Computed values

Experiment gives KNaSe (Pnma) a volume of 28.00 Å³/atom (diffraction). According to MACE-MPA-0 (machine-learned potential), KNaSe [Pnma, orthorhombic] has a volume of 28.6 Å³ per atom.

According to r²SCAN, Nb2MoO6 [P42/mnm, tetragonal] (-2.25% strain along the [001] axis, no transverse cell relaxation) has a calculated band gap of 0.00 eV.

At the GGA-PBEsol level, TaMo2CN2 [P-6m2, hexagonal] shows a density of states within about 0.2 eV of the Fermi level of 0.305 states/eV per atom, a shear modulus (Hill average) of 245.6 GPa, a Young's modulus (Hill average) of 604.0 GPa, an elastic constant C11 of 681.9 GPa, an elastic constant C12 of 195.7 GPa and an elastic constant C13 of 187.1 GPa.

Experimentally, unstrained KLaTiO4 (P4/nmm) has a band gap of 4.09 eV (powder). At the HSE level, Ruddlesden–Popper KLaTiO4 ((001) plane strained biaxially by +1.6%) shows a calculated band gap of 4.03 eV.

At the PET-OMat-S+D3(BJ) (machine-learned potential) level, Cs2SnZnBr6 [I4/m, tetragonal] shows a volume of 34.2 Å³ per atom.

At the GGA-PBE level, WTaCo6 [P-6m2, hexagonal] (under 20 GPa pressure) shows a density of states within about 0.2 eV of the Fermi level of 0.935 states/eV per atom.

At the GGA-PBE level, cubic perovskite CaPdH3 shows a formation energy of -0.59 eV per atom.

At the RPBE level, VOTe [Pmn21, orthorhombic] shows a net magnetic moment of 0.59 μB per atom.

According to LDA, VNbSe4 [Cmmm, orthorhombic] ((001) plane strained biaxially by -2%) has a density of states within about 0.2 eV of the Fermi level of 0.783 states/eV per atom and a largest spin moment on one atom of 0.000 μB.

According to GGA-PBE, NdCoAs [Pnma, orthorhombic] has a volume of 18.9 Å³ per atom.

According to GGA-PBE, RhCu2Al6 [C2/m, monoclinic] (under uniaxial strain of +1% in the [100] direction) has a lattice constant a of 8.261 Å, a lattice constant b of 5.913 Å, a lattice constant c of 6.601 Å, a density of 4.337 g/cm³, a mean distance to the nearest neighbour of 2.509 Å and a shortest distance from Al to its first shell of neighbours of 2.494 Å.

At the r²SCAN level, CoCaCr4O8 [F-43m] (remark: not the ground state) shows a volume of 11.1 Å³ per atom.

At the GGA-PBEsol level, Sc3In2N5 [C2/m] shows a volume of 11.8 Å³ per atom.

According to LDA, ordered MgS0.375Se0.625 [R3m, rhombohedral] has a volume of 24.5 Å³ per atom.

According to WC, sulvanite-type Cu3VSe4 has a lowest optical phonon at the zone centre (negative if imaginary) of 62.11 cm⁻¹.

According to GGA-PBEsol, YAlSe3 [R32, rhombohedral] has a density of 4.847 g/cm³, a mean distance to the nearest neighbour of 2.626 Å, a lattice constant a of 6.791 Å, a lattice constant c of 18.16 Å and a mean distance from the Se site to its first shell of neighbours of 2.648 Å.

Experiment gives GeO2 (P42/mnm) a volume of 9.26 Å³/atom (diffraction). At the AM05 level, ideal β-cristobalite GeO2 [Fd-3m] shows a volume of 21.5 Å³ per atom.

At the PBE+rVV10L level, NbCl5 [I4/m] shows a mean electron effective mass of 1.30 electron masses.

According to MACE-MPA-0 (machine-learned potential), Ba2GaSbO6 [P4/mmm, tetragonal] has a shear modulus (Hill average) of 77.12 GPa, a Young's modulus (Hill average) of 191.0 GPa, an elastic constant C11 of 244.2 GPa, an elastic constant C12 of 85.65 GPa, an elastic constant C13 of 81.01 GPa and an elastic constant C33 of 147.0 GPa.

At the GGA-PBEsol level, WTiO4 [Cmmm] shows a longest distance from W to its first shell of neighbours of 2.014 Å.

As measured, PtBi2 (Pa-3) has a volume of 25.09 Å³/atom (diffraction). At the PET-MAD-S 1.6 (machine-learned potential) level, pyrite-type PtBi2 shows a volume of 25.8 Å³ per atom.

At the MACE-MPA-0 (machine-learned potential) level, TaNbMo2P4 [Amm2] shows a lowest optical phonon at the zone centre (negative if imaginary) of 100.6 cm⁻¹.

At the GFN1-xTB (tight binding) level, ordered Sn0.25Si0.75C [Pmm2, orthorhombic] (remark: without LO-TO splitting) shows a highest zone-center phonon frequency of 850 cm⁻¹.

At the HSE06@PBE level, Rb2TaNbO6 [P4/mmm] (on the lattice of K2TaNbO6) shows a calculated band gap of 3.49 eV.